Simulation summary

compound & space group & system & method & theoretical VBM–CBM gap [eV] & experimental value \\
\hline
Ru$_{2}$B$_{3}$ & P6$_{3}$/mmc & +2% equibiaxial strain in (11$\bar{2}$0), other strain components zero & r2SCAN meta-GGA & 0.00 & - \\
Re4Fe2PtPd3 & P4mm & on the lattice of Re4Fe2PtNi3 & r2SCAN meta-GGA & 0.00 & - \\
In$_{5}$H$_{9}$ & I4mm & - & HSE06+D3(BJ) & 0.00 & - \\
Mg$_{2}$PbGeO$_{4}$ & Cm & - & HSE06@PBE & 2.47 & - \\
TaW$_{3}$ & Immm & (100) biaxial strain, ε = +3% & r2SCAN meta-GGA & 0.00 & - \\
LaNi$_{4}$In & Cmmm & - & r2SCAN meta-GGA & 0.00 & - \\
tungsten diarsenide & C2/m & +2.4% equibiaxial strain in (100), other strain components zero & HSE06 hybrid DFT & 0.00 & - \\
N-niobium(V) oxide & - & (001) biaxial strain, ε = +2% & r2SCAN meta-GGA & 1.93 & unstrained Nb2O5 (amorphous): band gap = 3.4 eV \\
zirconium triselenide & P2$_{1}$/m & - & DFT-LDA & 0.00 & optical gap = 1.1 eV (for indirect transitions, at room temperature, from a Tauc plot of absorption, on a single crystal) \\
Ag$_{2}$GeS$_{3}$ & Cmc2$_{1}$ & +2.4% equibiaxial strain in (100), other strain components zero & HSE06 hybrid DFT & 1.60 & unstrained Ag2GeS3 (Cmc21): band gap = 1.98 eV (optical absorption edge) \\
MoSeTe & Cm & -1.5% equibiaxial strain in (100), other strain components zero & HSE06@PBE & 1.18 & - \\
V$_{2}$Ta$_{2}$Mo$_{3}$ & C2/m & - & AM05 & 0.00 & - \\